First-principles data

* HfAlC$_{2}$ (space group P4/mmm): SCAN volume 11.2 A^3/atom
* RbTaSCl$_{4}$ (space group C2): vdW-DF3-opt2 volume 26.7 A^3/atom
* W$_{2}$Se$_{3}$Te (space group P$\bar{6}$m2): SCAN+rVV10 volume 21.7 A^3/atom
* Mg$_{2}$CdHgS$_{2}$Se$_{2}$ (space group Pmm2), biaxially strained by -1.5% in the (010) plane: LDA volume 24.4 A^3/atom
* SnGeSeTe (space group R3m), at p = 0.5 GPa: LDA volume 25.3 A^3/atom
* BaGaAlSe$_{4}$ (space group P4/nbm): HSE06 volume 29.4 A^3/atom
* SnCd2Hg2Se5 (space group I-4m2): PBEsol volume 30.1 A^3/atom
* α-TiAu: r2SCAN volume 16.8 A^3/atom [observed: TiAu (Pm-3m): volume 17.23 Å³/atom (diffraction)]
* TiZr$_{3}$Cu$_{2}$ (space group P4mm): PET-MAD-S 1.6 (machine-learned potential) volume 18.2 A^3/atom
* D022 VNi$_{3}$, under uniaxial strain of +1.6% in the [001] direction: LDA volume 10.5 A^3/atom [observed: unstrained VNi3 (I4/mmm): volume 11.31 Å³/atom (diffraction)]
* BaRhCoAs$_{2}$ (space group I$\bar{4}$m2): PET-OMat-S (machine-learned potential) volume 21.0 A^3/atom
* AlVO4 (space group C2/m): r2SCAN+D3(BJ) volume 10.5 A^3/atom